crystal	symmetry	case	functional	remark	result	experimental value
MgBeGe<sub>2</sub>As<sub>4</sub>	I-4	using the MgBeSi<sub>2</sub>As<sub>4</sub> cell parameters	SCAN0	-	theoretical band gap 2.1 eV	-
RbLiGa<sub>2</sub>S<sub>4</sub>	I-4	-	PBEsol	-	bulk elastic modulus 32 GPa	-
CdSbO<sub>2</sub>F	P2<sub>1</sub>/m	biaxial ε<sub>∥</sub> = +1%, (100) plane	rVV10	without LO-TO splitting	highest optical phonon frequency at Γ 609 cm⁻¹	-
PbNb<sub>2</sub>GaSb<sub>2</sub>	P-4m2	using the GeNb<sub>2</sub>GaSb<sub>2</sub> cell parameters	r²SCAN	-	average DOS within approximately ±0.2 eV of the Fermi level 0.340 states/eV per atom	-
ZnCuP<sub>2</sub>O<sub>7</sub>	P1	-	PBEsol	-	E<sub>f</sub> -1.8 eV per atom	-
Ti2LiAl3	Cmmm	-	r²SCAN	-	EPC constant λ 0.194; electronic mean free path at T = 300 K 10.69 nm	-
CaCuGe	P-6m2	using the SrCuGe cell parameters	HSE06	-	theoretical band gap 0.0 eV	-
FrRbLuInI<sub>6</sub>	F-43m	-	PBEsol	-	cell volume per atom 47 Å3/atom	-
In<sub>2</sub>PbGeI<sub>4</sub>Br<sub>2</sub>	Cm	-	r²SCAN	-	crystal density 4.973 g cm⁻³; mean NN distance 2.999 Å; a 15.11 Å; unit cell dimension b 4.471 Å; lattice parameter c 11.99 Å; β (conventional cell) 104.1 °	-
L12 ZrPt<sub>3</sub>	Pm-3m	-	MS-B86bl	-	theoretical band gap 0.0 eV	-
V2AlC MAX phase	P63/mmc	-1% uniaxial strain along [11-20]	PBEsol	without LO-TO splitting	highest optical phonon frequency at Γ 733 cm⁻¹	-
LiVOsSn	F-43m	-	PBE0	-	theoretical band gap 1.5 eV	-
CdHg<sub>3</sub>Te<sub>4</sub>	I-42m	-	r²SCAN	-	cell volume per atom 35 Å3/atom	-
Cr3Si-type Mo<sub>3</sub>Sn	-	-	HSE06	-	average DOS within approximately ±0.2 eV of the Fermi level 0.478 states/eV per atom	-
ZnCd<sub>2</sub>C<sub>3</sub>N<sub>6</sub>	C2/m	-	optB88-vdW	-	cell volume per atom 13 Å3/atom	-
niobium monosulfide	P-6m2	biaxial ε<sub>∥</sub> = -1%, (10-10) plane	rev-vdW-DF2	-	cell volume per atom 16 Å3/atom	unstrained NbS (P-6m2): volume = 15.55 Å³/atom (diffraction)
Sn<sub>2</sub>Si<sub>3</sub>	Imm2	at 6 GPa	rMS-RPBEl	-	average DOS within approximately ±0.2 eV of the Fermi level 0.068 states/eV per atom	-
CaCd<sub>2</sub>PdPt	Cmcm	using the CaMg<sub>2</sub>PdPt cell parameters	PET-MAD-S 1.6 (machine-learned potential)	without LO-TO splitting	highest optical phonon frequency at Γ 238 cm⁻¹	-
InGa<sub>2</sub>BSb<sub>3</sub>P	Cm	biaxial ε<sub>∥</sub> = +2%, (010) plane	r2SCAN+D3(BJ)-ATM	-	cell volume per atom 26 Å3/atom	-
Pb2CrO4	I4/mmm	-	LDA+U	-	theoretical band gap 0.0 eV	-
V<sub>4</sub>CN<sub>3</sub>	Pmm2	using the Ta<sub>4</sub>CN<sub>3</sub> cell parameters	r²SCAN	doubtful	EPC constant λ 0.966; electronic mean free path at T = 300 K 0.921 nm	-
MgZn<sub>2</sub>P<sub>2</sub>	P-3m1	-	HSE06	-	theoretical band gap 1.2 eV	-
Ni<sub>2</sub>PdSe<sub>4</sub>	Cmmm	-	HSE06	-	theoretical band gap 0.0 eV	-
CoFeO<sub>3</sub>	R3c	-	PBEsol	-	magnetization M 0.0 μ_B/atom	-
Li<sub>2</sub>InAlSeS<sub>3</sub>	P1	biaxial ε<sub>∥</sub> = -1.6%, (001) plane	r²SCAN	without LO-TO splitting	highest optical phonon frequency at Γ 429 cm⁻¹	-
KSbTe<sub>2</sub>	R-3m	-	PBEsol	doubtful	average ε<sub>∞</sub> 13.56; orientationally averaged refractive index in the long-wavelength limit 3.682	-
GaVO4	Cmcm	-	vdW-DF3-opt1	-	effective mass of electrons 2.61 m0	-
magnesium hafnate	R3c	using the MgTiO<sub>3</sub> cell parameters	r²SCAN	-	theoretical direct band gap 6.131 eV	-
tantalum arsenide	Immm	-	optB88-vdW	-	cell volume per atom 18 Å3/atom	-
Cu<sub>2</sub>InAlTe<sub>4</sub>	I-42m	-	PBEsol	-	cell volume per atom 28 Å3/atom	-
HfSiC<sub>2</sub>	P3m1	ε_[0001] = -0.5%, uniaxial	PBEsol	-	strain energy 0.176 meV/atom; tension-positive uniaxial stress -0.712 GPa	-
diyttrium carbide electride	-	-	PBEsol	without LO-TO splitting	highest optical phonon frequency at Γ 396 cm⁻¹	-